First-principles data

Crystal	Symmetry	Case	measured	Method	Remark	Result
Mo3Ta	P4/mmm, tetragonal	-	-	PW91	-	density of electronic states g(E) within roughly 0.2 eV on either side of the Fermi level 0.498 states/eV per atom
AgLiO6Ta2	R3, rhombohedral	-	-	SevenNet-l3i5 (machine-learned potential)	without LO-TO splitting	highest Γ-point phonon frequency 885 cm^-1
GaP	-	-	band gap 2.26 eV (cubic, 300 K)	GW (G0W0 from PBE)	-	computed band-gap energy 2.20 eV
Mo4Ti3	C2/m, monoclinic	-	-	DFT-PBEsol	doubtful: it includes the strain energy of another functional's geometry	enthalpy of formation -0.13 eV per atom
Cu2NiSn	P-6m2, hexagonal	-	-	DFT-r2SCAN	-	volumetric mass density 8.042 g/cm³; average distance from each atom to its closest neighbor 2.419 angstrom; cell length a 3.884 angstrom; c 4.813 angstrom; Ni-site bond length averaged over the 6 nearest neighbours 2.519 angstrom
vacancy-ordered double perovskite Cl6Rb2Sn	-	-	a = 10.12 Å (K2PtCl6 type (J11))	DFT-PBEsol	-	cell length a 10.10 angstrom; volumetric mass density 3.236 g/cm³; average distance from each atom to its closest neighbor 2.696 angstrom; minimum first-shell distance around Cl 2.445 angstrom; first-shell Cl bond distance (max.) 2.445 angstrom
MnNiP	P-62m	-	-	rSCAN	-	magnetic moment 0.93 Bohr magnetons per atom
LaO3Y	P3m1, trigonal	-	-	rSCAN	doubtful: it includes the strain energy of another functional's geometry	enthalpy of formation -3.73 eV per atom
IrNiSi2Ti2	P21/m, monoclinic	-0.75% axial strain in the [001] direction	-	DFT-PBE	-	volume 13.9 A^3/atom
B4InN5	R3m, rhombohedral	-	-	DFT-r2SCAN	-	volumetric mass density 4.959 g/cm³; average distance from each atom to its closest neighbor 1.637 angstrom; cell length a 2.608 angstrom; c 38.90 angstrom
ordered CdW0.5Mo0.5O4	P2, monoclinic	-	-	DFT-PBEsol	doubtful: the k-points may have missed a band edge, or a crossing of bands	m_e* 1.72 m₀
CuI	-	isolated sheet, uniaxial ΔL/L_0 = -3% along the in-plane direction orthogonal to a shortest lattice vector	-	PBEsol+D3(BJ)	-	E_strained − E_unstrained 4.924 meV/atom; σ_2D (uniaxial, tensile positive) -1.307 N/m
Tl2SrPbI6	C2/m	-1.5% biaxial strain in the (001) plane	-	DFT-PBEsol	-	m_e* 0.31 m₀
wurtzite Si0.5Ge0.5	P63mc, hexagonal	-	-	rSCAN	-	computed minimum direct energy gap 0.767 eV
O6Sb2Sr	P-31m, trigonal	keeping the CaSb2O6 lattice	-	DFT-PBEsol	-	static dielectric constant κ 8.7
O3RuSr	Imma, orthorhombic	-	O3RuSr (Pnma): ordered moment 1.4 μB (for Ru, neutron powder diffraction)	PW91	-	density of electronic states g(E) within roughly 0.4 eV on either side of the Fermi level 0.538 states/eV per atom; degree of spin polarisation around E_F -26.63 %; maximum site-projected spin moment 1.311 μB
Si2N2O	Cmc21	+0.5% uniaxial strain along [001]	-	HSE06@PBE	-	computed band-gap energy 6.36 eV
P3Rb3Y2	R-3m, rhombohedral	-	-	PET-OMAD-S (machine-learned potential)	-	stiffness matrix element C44 1.72 GPa
cuprite-type Ag2O	-	-	-	DFT-PBE	-	K_0 70 GPa
CNb2O	P-6m2, hexagonal	at 15 GPa	-	DFT-PBEsol	-	cell length a 2.912 angstrom; c 5.740 angstrom; volumetric mass density 8.423 g/cm³; average distance from each atom to its closest neighbor 2.199 angstrom
KLuS2	R-3m	+3% biaxial strain in the (10-10) plane, other dimensions held	-	DFT-PBEsol	-	E_strained − E_unstrained 14.72 meV/atom; mean in-plane normal stress in the tension-positive convention 3.053 GPa
AlPtW6	Pm-3, cubic	ε_biax = +1% in the (001) plane	-	LDA+SOC	-	density of electronic states g(E) within roughly 0.2 eV on either side of the Fermi level 0.537 states/eV per atom
Nb3Si4Zr	Pmmm, orthorhombic	-	-	DFT-PBE	doubtful: it includes the strain energy of another functional's geometry	enthalpy of formation -0.37 eV per atom
CdMn3Te4	R3m, rhombohedral	ε_biax = +1.6% in the (0001) plane	-	DFT-PBE	-	maximum site-projected spin moment 4.372 μB; E_strained − E_unstrained 3.295 meV/atom; mean in-plane normal stress in the tension-positive convention 1.010 GPa
ordered Mg0.5Zn0.5S0.5Se0.5	P3m1, trigonal	-	-	PET-OMAD-S (machine-learned potential)	-	minimum optical phonon frequency ω_min at the Γ point (imaginary modes negative) 37.84 cm^-1
ordered In0.5Sc0.5N	P-4m2, tetragonal	-	-	GW (G0W0 from PBE)	-	computed band-gap energy 2.07 eV
Ru	-	ε_biax = -1.5% in the (10-10) plane	-	EAM (force field)	without LO-TO splitting	highest Γ-point phonon frequency 297 cm^-1
Mn5C2	C2/c	-3% biaxial strain in the (001) plane	-	DFT-PBEsol	-	density of electronic states g(E) within roughly 0.4 eV on either side of the Fermi level 1.133 states/eV per atom; E_strained − E_unstrained 28.42 meV/atom; mean in-plane normal stress in the tension-positive convention -15.46 GPa
In4SbAs3	P3m1	-	-	RPBE+D3	-	enthalpy of formation -0.20 eV per atom
B6Cr3Hf2	Cmmm, orthorhombic	-	-	DFT-PBE	-	volume 10.1 A^3/atom
Ni6GeO8	P63mc	-	-	PBE+U	-	maximum site-projected spin moment 1.730 μB
AlGa2Sb3	Imm2, orthorhombic	-	-	DFT-PBE	-	volume 30.0 A^3/atom